Crystal & Space group & System & observed & Method & Remark & Result \\
\hline
antiperovskite InLa3N & - & - & a = 5.102 Å (single crystal, single-crystal diffraction) & r²SCAN & - & lattice constant a 5.138 Å \\
tantalum tungsten molybdenum silicide (TaWMoSi6) & I4mm, No. 107 & (110) facet, d_slab = 9.1 Å & - & r2SCAN+SOC & - & calculated bandgap energy 0.00 eV \\
AgTeI(010) surface & C2/m, No. 12 & d_slab = 8.4 Å & - & PET-MAD-S 1.6 (machine-learned potential) & - & surface energy σ 0.32 J/m² \\
Ruddlesden-Popper ZrBa2O4 & I4/mmm, No. 139 & C-on-O substitution (next to 2 Zr), 1/20 substitution & - & PBEsol+SOC & - & cell spin magnetic moment 1.998 μB; maximum magnitude of the site-projected orbital moment 0.009 μB \\
ScNi2Zn & P4/mmm & neutral Ni vacancy, 32-atom cell, from the pure elements & - & PBEsol & - & ΔEf 1.17 eV \\
CaMn4Al8 & Immm & neutral Al vacancy (14-fold site), 26-atom cell & - & HSE06 & - & DOS near EF (about ±0.4 eV) 0.384 states/eV per atom; spin polarization P close to the Fermi level -35.69 %; cell spin magnetic moment 25.02 μB; largest on-site spin moment 3.499 μB \\
AlInPAs & P1, No. 1 & neutral P vacancy (next to 3 Al and 1 In), 32-atom host supercell, chemical potentials taken from the elemental phases & - & PBEsol & - & ΔEf 3.64 eV \\
cesium rubidium iron fluoride (Cs2RbFeF6) & Fm-3m, No. 225 & - & - & r2SCAN+rVV10 & - & mean atomic volume 19.1 Å³ per atom \\
thallium cadmium zirconium fluoride (TlCdZrF7) & Cmcm, No. 63 & neutral Tl-on-Zr antisite defect, 40-atom host supercell, chemical potentials taken from the elemental phases & - & HSE06 & doubtful: it includes the strain energy of another functional's geometry & ΔEf 12.87 eV \\
Ca-Cu compound Ca4Cu & P-421c, No. 114 & Zn-on-Cu substitution, 12.5% Zn doping & - & LDA & - & DOS near EF (about ±0.4 eV) 0.983 states/eV per atom \\
Ag2Y2Te3S & Cm, No. 8 & - & - & rSCAN & - & E_mix (ref. YAgS2 and YAgTe2, both P-421m) 17.16 meV atom⁻¹ \\
Ta-V-Al compound TaVAl & Imma, No. 74 & neutral vanadium-on-Ta antisite defect, 36-atom host supercell, chemical potentials taken from the elemental phases & - & PET-OMat-S (machine-learned potential) & - & ΔEf 0.71 eV \\
Mg-Zr-Ir compound Mg2ZrIr3 & P2/m, No. 10 & Hf-on-Zr substitution, 1/8 substitution & - & optB88-vdW & doubtful: it includes the strain energy of another functional's geometry & energy of substitution -0.41 eV \\
Hf-Ir-Ga compound Hf5IrGa2 & Fmmm, No. 69 & neutral Ir-on-Ga antisite defect, 32-atom host supercell, chemical potentials taken from the elemental phases & - & MS-B86bl & doubtful: it includes the strain energy of another functional's geometry & ΔEf -0.81 eV \\
titanium molybdenum germanide (TiMo2Ge6) & C222, No. 21 & neutral Ge vacancy (next to 5 Ge, 2 Mo and 3 Ti), simulation box of 36 atoms & - & optB88-vdW & - & DOS near EF (about ±0.4 eV) 0.435 states/eV per atom \\
yttrium(III) selenide(001) surface & Fddd, No. 70 & d_slab = 18.1 Å & - & LDA & - & valence band maximum below the vacuum level 5.36 eV \\
Pt3Zn2 & R-3m & (10-11) surface, 9.7 Å film & - & BEEF-vdW & - & work function 5.06 eV \\
MgGa5 & C2/m & (010) surface, 8.0 Å film & - & LDA & - & DOS near EF (about ±0.2 eV) 0.386 states/eV per atom \\
Ag2Rb2SeTe & P-6m2, No. 187 & Pb-on-Ag substitution (next to 3 Te), 1/8 substitution & - & r2SCAN+rVV10 & - & energy of substitution 1.38 eV \\
InAgTeSe & I212121, No. 24 & - & - & SOGGA & - & mean atomic volume 29.7 Å³ per atom \\
uranium(IV) silicate & I41/a, No. 88 & - & - & MVS & - & largest on-site spin moment 2.001 μB \\
HfMo2O8 & P-3m1 & - & - & HSE06 & - & calculated smallest direct gap 4.808 eV; harmonic average of the effective mass of holes over crystal directions 2.455 mₑ \\
CsBi2F7 & - & (100) film, about 7 Å thick (on the ordered crystal's own axes) & - & HSE06 & - & valence band maximum below the vacuum level 7.39 eV \\
TaNb2Al & P4/mmm & Zr substituting for Ta, 1 in 8 & - & PBEsol & - & DOS near EF (about ±0.4 eV) 0.712 states/eV per atom \\